Formula; Space group; Case; Functional; Remark; Volume per atom [Å³/atom]; observed
zinc-blende mercury selenide; -; -; r2SCAN0; -; 29; volume = 28.07 Å³/atom (diffraction)
zinc-blende AlP; F-43m; -; DFT (PBEsol); -; 20; -
chromium(III) sulfate; R-3; -; revPBE+D3; D3 may have made this false; 13; volume = 12.30 Å³/atom (diffraction)
Cd2SrSb2; P-3m1; -; SCAN; -; 30; volume = 30.04 Å³/atom (diffraction)
rock-salt vanadium monoxide; Fm-3m; -; optB86b-vdW; -; 9; volume = 8.74 Å³/atom (diffraction)
Na3As-type sodium antimonide; -; -; OFR2; -; 28; volume = 29.48 Å³/atom (diffraction)
MnP-type platinum monogermanide; Pnma; -; DFT (PBE); -; 17; volume = 16.14 Å³/atom (diffraction)
zinc-blende indium phosphide; -; structure relaxed with r2SCAN+rVV10; AFQMC; in a supercell of 8 atoms, carried to the infinite crystal by the RPA; 25; volume = 25.41 Å³/atom (diffraction)
C15 Cr2Zr; Fd-3m; -; vdW-DF2; -; 16; volume = 15.65 Å³/atom (diffraction)
orthorhombic copper monotelluride; -; -; r2SCAN meta-GGA; -; 24; volume = 22.45 Å³/atom (diffraction)
antiferroelectric potassium cyanide; -; -; vdW-DF2; -; 23; -
Li3Al2; R-3m; -; HSE06 hybrid DFT; -; 16; -